compound	symmetry	system	method	remark	top optical phonon [cm-1]	measured
enstatite (magnesium metasilicate)	-	+3% shear, axes [010] and [001]	DFT (PBEsol)	without LO-TO splitting	1122	unstrained MgSiO3 (Pbca): highest zone-centre phonon = 1152 cm⁻¹ (60 K, polarised infrared reflectance)
AuPtCa2	Amm2, no. 38	-	HSE06 hybrid DFT	without LO-TO splitting	205	-
Al4Ni3Ru	P4/mmm, no. 123	-	HSE06 hybrid DFT	without LO-TO splitting	415	-
SnCdMg2Se4	Pmm2, no. 25	-	DFT (PBEsol)	without LO-TO splitting	232	-
Al2CuInO4	P-6m2, no. 187	uniaxial strain ∥ [11-20]: -2.25%	WC	without LO-TO splitting	800	-
Sn12Cr	Im-3, no. 204	-	DFT (PBEsol)	without LO-TO splitting	115	-
V2Zr3C3N2	I4/mmm, no. 139	-	DFT (PBEsol)	without LO-TO splitting	716	-
Hf2MnTe4	C2/m	-	SevenNet-l3i5 (machine-learned potential)	without LO-TO splitting	167	-
Ag5Mg	C2/m, no. 12	-	SevenNet-0 (machine-learned potential)	without LO-TO splitting	207	-
TaFeSb	P63mc	-	SevenNet-0 (machine-learned potential)	without LO-TO splitting	246	-
CrTl	Fd-3m	-	DFT (PBEsol)	without LO-TO splitting	111	-
RbLiGeF6	P312	-	PET-MAD-S 1.6 (machine-learned potential)	without LO-TO splitting	605	-
CaCuAsF	P4/nmm	-	DFT (PBEsol)	without LO-TO splitting	352	-
AgSrTeI	P4/nmm, no. 129	-	DFT (PBEsol)	without LO-TO splitting	128	-
15R-zinc sulphide	R3m, no. 160	-	r2SCAN meta-GGA	without LO-TO splitting	341	ZnS (F-43m): highest zone-centre phonon = 276.9 cm⁻¹ (inelastic neutron scattering at room temperature)
Ag4Sr3Si2	C2/m, no. 12	-	PET-MAD-S 1.6 (machine-learned potential)	without LO-TO splitting	307	-
Sn2Cd2MgTe5	R-3m, no. 166	-	SevenNet-l3i5 (machine-learned potential)	without LO-TO splitting	164	-
ZnHg2STe2	I-4m2, no. 119	-	Stillinger-Weber (force field)	without LO-TO splitting	332	-
HfGeO4	I41/amd	-	r2SCAN meta-GGA	without LO-TO splitting	921	-
VAgZn6	P4/mmm	-	PET-MAD-S 1.6 (machine-learned potential)	doubtful: it relaxed to a cell whose proportions differ from the given one's by over 8%; without LO-TO splitting	256	-
sodium hydrogen sulfide	Pmc21, no. 26	-	DFT (PBEsol)	without LO-TO splitting	2571	-
Cu3Ir2Ni	Pmmm, no. 47	-	DFT (PBEsol)	without LO-TO splitting	248	-
C5H4Br2OS2	C2/c, no. 15	at p = 1 GPa	rVV10	without LO-TO splitting	3122	-
NiCo3	P4/mmm, no. 123	-	DFT-LDA	without LO-TO splitting	273	-